tetragonal Mg3BN3 (P4/mmm), +1.5% equibiaxial strain in (001) by r²SCAN0 → V/N 10.7 A^3/atom [experimental value: unstrained Mg3BN3 (P63/mmc): volume 12.46 Å³/atom (diffraction)]
NbPd2 (I4/mmm) by optB86b-vdW (remark: doubtful: it includes the strain energy of another functional's geometry) → E_f -0.37 eV atom⁻¹